Simulation summary

Formula & Space group & System & Method & Computed band gap [eV] & expt. \\
\hline
hexagonal InAlO3 & No. 194 & - & DFT (PBEsol) & 2.30 & - \\
WO3 & Im-3 & +3.6% shear strain between [001] and [110] & DFT (PBE) & 0.58 & unstrained WO3 (γ, monoclinic I): band gap 2.6 eV (298 K) \\
cinnabar-phase mercury selenide & No. 152 & - & MS2 & 0.00 & HgSe (F-43m): band gap 0.0 eV (zero-gap material) \\
monoclinic GeHf5N8 & No. 6 & - & HSE06@PBE & 2.32 & - \\
monoclinic ZrSnGe4Si2O16 & No. 8 & - & DFT (PBEsol) & 2.06 & - \\
monoclinic In2B3N5 & No. 5 & - & DFT (PBE) & 2.13 & - \\
HfTaTi2O8 & Pmmm & -0.5% biaxial strain in the (001) plane & DFT (r2SCAN) & 0.00 & - \\
SbAs & R3m & - & WC & 0.00 & band gap 0 eV (metallic, no gap) \\